Computed values

Compound; Symmetry; Case; experimental value; Method; Remark; Result
HfCoAl2 intermetallic; No. 123; titanium on the hafnium site, 1 out of 8; -; r²SCAN+rVV10; doubtful; total spin moment m_s of the cell 6.883 μB
Pb5SnTe6; C2/m; (010) surface, 13.6 Å film; -; HSE06; -; computed direct gap E_g,dir 1.192 eV
AuBi2Sb; R-3m; neutral Bi vacancy, 28-atom cell; -; r2SCAN; -; N(E) within ~0.4 eV of E_F 0.464 states/eV per atom
yttrium nickel arsenide Y5Ni2As; No. 69; neutral native arsenic interstitial, simulation box of 32 atoms; -; r2SCAN; -; N(E) within ~0.4 eV of E_F 0.794 states/eV per atom
FeRh4PtGa2 intermetallic; No. 123; -; -; PBEsol; -; volume per atom 13.6 Å³/atom
ordered Sc2Ga2.5Al0.5; No. 83; neutral aluminum-on-gallium antisite defect (9-fold site), simulation box of 30 atoms; -; PBEsol; -; N(E) within ~0.4 eV of E_F 0.486 states/eV per atom
Fe7Pt3Ni2; P2/m; -; -; WC; -; "N(E) within ~0.4 eV of E_F 0.877 states/eV per atom; spin polarisation of the electronic states near the Fermi level -44.06 %; largest single-site spin moment (m_max) 2.778 μB"
cadmium zinc sulfide CdZn2S3; No. 160; (11-20) surface, slab thickness = 3.9 Å; -; HISS; -; ionisation energy 7.21 eV
ordered Cd0.25Zn0.75Se; No. 25; neutral missing selenium atom (next to 1 Cd and 3 Zn), simulation box of 32 atoms; Cd0.25Zn0.75Se (alloy, F-43m): band gap = 2.46 eV (film, 15 K, photoluminescence); HSE06; -; "computed largest gap near E_F 2.227 eV; computed gap between the highest occupied and lowest unoccupied levels 2.227 eV"
barium aluminum oxide BaAl4O7; No. 15; silicon on the aluminum site (site 2 of 2), 1 out of 8; -; WC; -; "computed largest gap near E_F 3.408 eV; computed gap between the highest occupied and lowest unoccupied levels 0.000 eV"
kesterite Cu2ZnSnS4; -; silicon on the sulfur site, 1 out of 16; -; PBEsol; -; ΔE_sub 2.40 eV
SnHfGe2O7; C2; -; -; r²SCAN+D3(BJ); -; "computed largest gap near E_F 3.316 eV; computed gap between the highest occupied and lowest unoccupied levels 3.316 eV"
vanadium telluride VTe5; No. 63; free-standing 2D crystal, layer count 2; -; r²SCAN+D3(BJ); doubtful; spin polarisation of the electronic states near the Fermi level 53.32 %
Ba2AuCu; Pmc21; -; -; r2SCAN; -; "lattice parameter a 4.704 angstrom; b lattice parameter 6.483 angstrom; c lattice constant 8.627 angstrom"
La4Rh3; I-43d; neutral Rh vacancy, 28-atom cell; -; vdW-DF3-opt2; doubtful: the average over energy may be far from the value at the Fermi level itself, and can even change the other way; N(E) within ~0.4 eV of E_F 0.654 states/eV per atom
Ag4Cu intermetallic; No. 87; -; -; SevenNet-0 (machine-learned potential); -; volume per atom 16.9 Å³/atom